Calculated properties

At the HSE03 level, AsCl3Sr3 in Pm-3m shows a calculated lowest direct band-gap energy E_dir of 2.130 eV. At the PBE level, Ge3N8Si3 in R3 shows a calculated band gap of 3.08 eV. At the PBEsol level, Al6As6GaP in Imm2 (under +4.5% shear between [010] and [100]) shows a calculated band gap of 1.21 eV. According to r2SCAN, Al2NiTi in I4/mmm (+3% uniaxial deformation along [001]) has a magnetic moment of 0.46 μB per atom. At the LDA level, N2SZr2 in P63/mmc (+1.5% uniaxial deformation along [1-100]) shows a mean transverse normal strain of -0.497 %. According to PBE, Al3Ti2N3O4 in I-4m2 (at 8 GPa) has a near-Fermi-level density of states (DOS, window half-width ≈ 0.4 eV) of 0.343 states/eV per atom. According to PBEsol, B20 osmium monosilicide ((111) in-plane biaxial strain of -1%) has a lowest zone-center optical phonon frequency (negative if imaginary) of 117.7 cm⁻¹. As measured, Sb (Pm-3m) at ambient pressure has a volume of 31.55 Å³/atom (diffraction). According to PET-OMAD-S (machine-learned potential), Sb in Pm-3m (at 1 GPa) has a volume per atom of 28.2 Å^3/atom. At the MACE-MPA-0 (machine-learned potential) level, BaCuO2 in Pmma shows a VRH shear modulus G of 31.45 GPa, a VRH-averaged elastic modulus E of 83.82 GPa, a relative energy vs. the Cmcm polymorph of 89.69 meV atom⁻¹, a VRH Poisson's ratio of 0.333, a polycrystalline P-wave velocity of 4.599 km s⁻¹ and a polycrystalline shear wave velocity of 2.304 km s⁻¹. At the HSEsol level, O3ScY in R3c shows a calculated lowest direct band-gap energy E_dir of 6.221 eV. According to SevenNet-l3i5+D3(BJ) (machine-learned potential), rock-salt SrS in Fm-3m has a VRH shear modulus G of 28.45 GPa, a VRH-averaged elastic modulus E of 72.32 GPa, a c11 of 113.6 GPa, a c12 of 22.12 GPa, a c44 of 20.50 GPa and a VRH Poisson's ratio of 0.271. At the PBEsol level, BiBr6K2Rb in Fm-3m shows a volume per atom of 43.0 Å^3/atom.